zinc blende aluminum phosphide (space group F-43m, No. 216), r²SCAN-relaxed geometry / DD-r2SCANH / calculated band gap: 2.59 eV [experiment: band gap = 2.5 eV (300 K)]
iron(II) bromide (space group P-3m1, No. 164), r²SCAN-relaxed geometry / HSE06 (remark: on the structure from r²SCAN) / electronic permittivity: 3.73
Hg3 S4 Tl2 (space group C2/c, No. 15) / LAK / lattice constant a: 12.153 Å / lattice constant b: 6.853 Å / lattice constant c: 13.940 Å / cell angle β: 111.52 degrees
double perovskite barium gadolinium niobate (space group I4/m, No. 87) / r2SCAN+rVV10 / formation energy: -3.41 eV/atom
wurtzite-derived Zn<sub>2</sub>PN<sub>3</sub>, r²SCAN-relaxed geometry / HSE06 with spin-orbit coupling / calculated band gap: 4.17 eV [experiment: band gap = 3.8 eV (powder, 295 K, diffuse reflectance)]
Ba1 La2 O5 Zn1 (space group I4/mcm, No. 140) / PBE+D3 / volume: 15.3 Å³/atom [experiment: volume = 15.38 Å³/atom (diffraction)]
alpha-titanium / optB86b-vdW / longitudinal speed of sound: 6.19 km/s / transverse speed of sound: 3.17 km/s / Debye temperature: 411 K [experiment: longitudinal speed of sound = 6070 m/s (298 K), transverse speed of sound = 3125 m/s, or 3.125 km/s (298 K), Debye temperature = 420 K (α, calorimetric)]
PdCrO<sub>2</sub> delafossite / PBE+U / lattice constant a: 2.973 Å / lattice constant c: 18.200 Å [experiment: a = 2.923, c = 18.093 Å (delafossite, 300 K, hexagonal setting, synchrotron X-ray powder diffraction)]